Simulation summary

| formula | space group | case | functional | remark | result | experiment |
|---|---|---|---|---|---|---|
| NaAuS$_2$O$_8$ | P2$_1$/c | - | MS1 | doubtful | computed widest gap near the Fermi level 2.871 eV | - |
| SrGa$_2$B$_2$O$_7$ | Cmcm | neutral oxygen vacancy (site 1 of 4), cell size N$_{atoms}$ = 48 | r2SCAN+D3(BJ)-ATM | - | computed widest gap near the Fermi level 4.165 eV; computed gap between filled and empty levels 4.165 eV | - |
| KGdS2 | R-3m | neutral Gd vacancy, 28-atom cell | DD-r2SCANH | doubtful: the k-mesh, or the interpolation on it, may be too coarse | computed widest gap near the Fermi level 2.792 eV; computed gap between filled and empty levels 0.540 eV | KGdS2 (R-3m): optical gap 3.76 eV (at room temperature, from photoluminescence excitation spectra, on an Eu-doped single crystal) |
| Hf$_3$ZrS$_7$Se | P3m1 | iodine at the sulfur position (site 1 of 7), 1 out of 28 | DD-RSH-CAM | - | computed widest gap near the Fermi level 0.779 eV; computed gap between filled and empty levels 0.000 eV | - |
| CsRbNa$_2$Se$_2$ | P4mm | neutral sodium antisite on the rubidium site, cell size N$_{atoms}$ = 24 | PBEsol | - | computed widest gap near the Fermi level 1.796 eV; computed gap between filled and empty levels 1.796 eV | - |
| Ge$_2$VF$_8$ | C2/m | neutral fluorine vacancy (next to 1 V), cell size N$_{atoms}$ = 33 | DD-RSH-CAM | doubtful | computed widest gap near the Fermi level 3.075 eV | - |
| Mg2RuH6 | Fm-3m | neutral Ru vacancy, 72-atom cell | HSE06 | - | computed widest gap near the Fermi level 1.306 eV; computed gap between filled and empty levels 1.238 eV; net spin moment of the cell 2 μB; largest spin moment on one atom 0.234 μB | - |
| Ag$_4$TeO$_4$S | P2$_1$3 | - | r2SCAN+D3(BJ)-ATM | - | computed widest gap near the Fermi level 1.333 eV; computed gap between filled and empty levels 1.333 eV | - |
| InS | Pnnm | silicon at the sulfur position, 1 out of 16 | HSE06 | - | computed widest gap near the Fermi level 2.022 eV; computed gap between filled and empty levels 2.022 eV | undoped InS (Pnnm): band gap 1.9 eV (single crystal, 300 K, optical measurements) |
| BeLa$_3$AlS$_7$ | P6$_3$ | tin at the aluminum position, 1 out of 4 | HISS | doubtful | computed widest gap near the Fermi level 1.392 eV | - |
| BaCu2GeS4 | P3121 | As substituting for S (site 1 of 2), 1 in 36 | r²SCAN | - | computed widest gap near the Fermi level 1.081 eV; computed gap between filled and empty levels 0.173 eV | undoped BaCu2GeS4 (P3121): band gap 2.49 eV (UV-vis diffuse reflectance) |
| Li2Ba2SbBi | P-6m2 | Mg substituting for Li (next to 3 Bi), 1 in 8 | PBEsol | - | computed widest gap near the Fermi level 0.235 eV; computed gap between filled and empty levels 0.000 eV | - |
| beta′-MoO3 | P21/c | P substituting for Mo (4-fold site), 1 in 8 | DD-r2SCANH | doubtful | computed widest gap near the Fermi level 2.474 eV | undoped MoO3 (α, orthorhombic): band gap 3.0 eV (bulk, approximate value) |
| Cd$_{12}$Zn$_4$S$_4$AsSe$_{11}$ | P3m1 | - | HSE06 | doubtful: the cells may be in different spin or electronic states, so their differences needn't come from the stated change | computed widest gap near the Fermi level 1.069 eV | - |
| Na$_2$PtSe$_2$ | Cmc2$_1$ | lithium at the sodium position (8-fold site), 1 out of 12 | evGW0@r2SCAN | - | computed widest gap near the Fermi level 2.150 eV; computed gap between filled and empty levels 2.150 eV | - |
| ilmenite-type CuVO$_3$ | R$\bar{3}$ | - | HSE06 | - | computed widest gap near the Fermi level 1.459 eV; computed gap between filled and empty levels 1.459 eV | - |
| MgCdZn$_5$O$_7$ | R3m | neutral oxygen vacancy (site 2 of 7), cell size N$_{atoms}$ = 42 | HSE06 | - | computed widest gap near the Fermi level 1.321 eV; computed gap between filled and empty levels 1.321 eV | - |
| Ag$_2$CdSiS$_3$Te | Cm | phosphorus at the tellurium position, 1 out of 4 | PBEsol | - | computed widest gap near the Fermi level 0.545 eV; computed gap between filled and empty levels 0.000 eV | - |
| CaSb$_2$O$_4$ | C2/m | neutral lithium in an interstitial position, cell size N$_{atoms}$ = 28 | GW (G₀W₀@r2SCAN) | - | computed widest gap near the Fermi level 2.334 eV; computed gap between filled and empty levels 1.279 eV | - |
| Cd$_5$Hg$_2$S$_6$Se | Imm2 | - | HSE06 | - | computed widest gap near the Fermi level 1.183 eV; computed gap between filled and empty levels 1.183 eV | - |
| Pb$_3$CdS$_2$Te$_2$ | Pm | gallium at the cadmium position, 1 out of 4 | HSE06 | doubtful | computed widest gap near the Fermi level 0.356 eV | - |
| GaAl2P2As | Cm | neutral Cu interstitial, 36-atom cell | r2SCAN+rVV10 | - | computed widest gap near the Fermi level 1.669 eV; computed gap between filled and empty levels 0.000 eV | - |
| tetragonal perovskite PbTiO$_3$ | - | ruthenium at the lead position, 1 out of 8 | HSE06 | - | computed widest gap near the Fermi level 2.469 eV; computed gap between filled and empty levels 2.469 eV; net spin moment of the cell 2 μB; largest spin moment on one atom 1.440 μB | - |
| In$_4$Al$_2$P$_3$As$_3$ | R3 | mercury at the aluminum position (site 2 of 2), 1 out of 4 | AM05 | - | computed widest gap near the Fermi level 0.532 eV; computed gap between filled and empty levels 0.000 eV | - |